Calculated properties

## La4Ga2Pb3Ge3 (C2)
r2SCAN meta-GGA results
V/N: 27.6 Å³ per atom

## L12 CrPt3
AM05 results
net spin moment: 0.66 Bohr magnetons per atom
experiment: saturation moment per atom = 0.545 μB (Cu3Au type, 0 K, ordered state)

## V-Cr-Mn compound V4CrMn (P4/mmm)
DFT (PBEsol) results
lowest ω_opt(Γ) (< 0 if imaginary): 90.90 1/cm

## GdGaO3 (gadolinium orthogallate) (R3c)
HSE06 hybrid DFT results
hole eff. mass (directional harmonic avg.): 1.789 mₑ
arithmetic mean of the Voigt and Reuss shear moduli: 79.41 GPa
Young's modulus E in the Hill approximation: 202.4 GPa
Γ-point frequency of the computational cell's topmost phonon branch: 718.9 1/cm
largest local magnetic moment (spin contribution): 6.935 Bohr magnetons
Hill-averaged Poisson ratio: 0.274

## ordered Ba0.5Ca0.5S (R-3m)
DFT-LDA results
V/N: 26.1 Å³ per atom

## Mg2Hf2AsP3 (Pm)
optB86b-vdW results
D(E) averaged from about 0.2 eV below to about 0.2 eV above EF: 0.172 states/eV per atom

## KAs4O6I (P6/mmm)
HSE06 hybrid DFT results
theoretical density: 4.057 g/cm^3
avg. NN distance rNN: 2.076 Å
length of lattice vector a: 5.289 Å
c-axis length: 9.488 Å
average I-site bond length (24 nearest neighbors): 3.831 Å
experiment: a = 5.281, c = 9.169 Å (diffraction)

## B7AlN4P4 (P3m1)
HSE06 hybrid DFT results
remark: doubtful: it includes the strain energy of another functional's geometry
enthalpy of formation: -0.45 eV atom⁻¹

## Pt-Cu compound Pt3Cu (I4/mmm)
DFT-LDA results
D(E) averaged from about 0.2 eV below to about 0.2 eV above EF: 1.205 states/eV per atom
average vF: 2.658 10⁵ m/s

## cesium calcium magnesium sulfide Cs2CaMg2S4 (C2/m)
DFT (PBEsol) results
enthalpy of formation: -1.56 eV atom⁻¹

## potassium gold oxide KAuO (I4/mmm)
HISS results
calculated bandgap energy: 3.20 eV

## barium lanthanum niobium oxide Ba2LaNbO6 (R-3), using the Ba2LaBiO6 cell parameters
DFT (PBEsol) results
remark: without LO-TO splitting
maximum zone-center phonon frequency (no LO-TO splitting): 707 1/cm

## Ge2NiF6 (P-3)
r2SCAN+rVV10 results
remark: without LO-TO splitting
maximum zone-center phonon frequency (no LO-TO splitting): 481 1/cm

## kesterite Cu2CdGeS4 (I-4)
DFT (PBEsol) results
remark: without LO-TO splitting
maximum zone-center phonon frequency (no LO-TO splitting): 351 1/cm
experiment: Cu2CdGeS4 (Pmn21): highest zone-centre phonon = 388 cm⁻¹ (powder, 295 K, micro-Raman)

## Mo-Au compound MoAu8 (I4/mmm)
DFT (PBEsol) results
D(E) averaged from about 0.2 eV below to about 0.2 eV above EF: 0.762 states/eV per atom
spin polarization P close to the Fermi level: 5.76 %
arithmetic mean of the Voigt and Reuss shear moduli: 20.95 GPa
Young's modulus E in the Hill approximation: 60.42 GPa
second-order elastic constant C11: 198.6 GPa
second-order elastic constant C12: 152.2 GPa

## Al3PAs2 (Imm2)
optB86b-vdW results
enthalpy of formation: -0.54 eV atom⁻¹